crystal, space group, theory, shear modulus [GPa], E [GPa], experiment
Zr₄Hf₈MgLi₃N₁₆, P4/mmm, DFT (r2SCAN), 174, 420, -
HfOS (hafnium oxysulfide), R3̄m, r2SCAN+rVV10, 34, 85, -
Ca₂MgC₃O₉, P31c, DFT (r2SCAN), 31, 84, -
NbTaO₃F₃, R3m, DFT (r2SCAN), 66, 173, -
Ga₂Ta₄C, Fd3̄m, DFT (r2SCAN), 124, 315, -
BeMg₃Te₄, P4̄3m, r2SCAN+rVV10, 17, 45, -
PdBa₄As₂, Cc, r2SCAN+rVV10, 18, 45, -
InFe₂CuSe₄, I4̄2m, DFT (r2SCAN), 20, 55, -
Ti₃Mn₂GeO₁₂, Cmmm, r2SCAN+U, 128, 326, -
Be₂PH, R3̄m, r2SCAN+rVV10, 58, 141, -
GaTi₇C₈, Fm3̄m, DFT (r2SCAN), 152, 380, -
PdCaO₂, C2/m, DFT (r2SCAN), 57, 148, -
NbTi₄CN₄, I4/mmm, DFT (r2SCAN), 200, 490, -
TiCuGd₂O₆, P2₁/m, r2SCAN+U, 76, 200, -
LiAlW2Si3N8, P21/m, DFT (r2SCAN), 91, 218, -
monoclinic gallium oxide, -, DFT (r2SCAN), 80, 208, "shear modulus 88 GPa (β, single crystal), Young's modulus 261 GPa (β, single crystal, thin suspended crystal, nanomechanical resonator)"
ordered CoGa₀.₂₅Al₀.₇₅, Im3̄m, DFT (r2SCAN), 127, 308, -
AlLu₃CaSiO₉, P2₁/c, DFT (r2SCAN), 64, 166, -
KGeAs, P6₃mc, r2SCAN+rVV10, 25, 61, -
AlAg₃Sc₂Lu₂, P4̄m2, DFT (PBEsol), 33, 87, -
ordered Hf₀.₂₅Zr₀.₇₅O₂, P1, DFT (r2SCAN), 109, 280, -
MoGeAs, Cm, DFT (r2SCAN), 103, 251, -
SnPb₃, P6₃/mmc, r2SCAN+rVV10, 9, 26, -
cubic hafnium pyrovanadate, Pa3̄, r2SCAN+U, 34, 89, "HfV2O7 (Pa-3): Young's modulus 73 GPa (film, nanoindentation)"
GaScLaN₃, Cc, DFT (r2SCAN), 43, 116, -
ordered SnTe₀.₅Se₀.₅, P2₁, r2SCAN+rVV10, 17, 43, -
ordered Mg₀.₂Zn₀.₈Te, P3m1, r2SCAN+rVV10, 21, 55, -
LiK₂Si₄As₅Te₂, Cmc2₁, DFT (r2SCAN), 18, 46, -
HfLi₂P₂, P3̄m1, r2SCAN+rVV10, 57, 135, -
zeta-vanadium pentoxide, C2/m, r2SCAN+U, 38, 95, -
Ta₂Al₂BeO₉, Cc, DFT (r2SCAN), 100, 256, -
A15 Nb3Si, Pm-3n, DFT (r2SCAN), 79, 208, -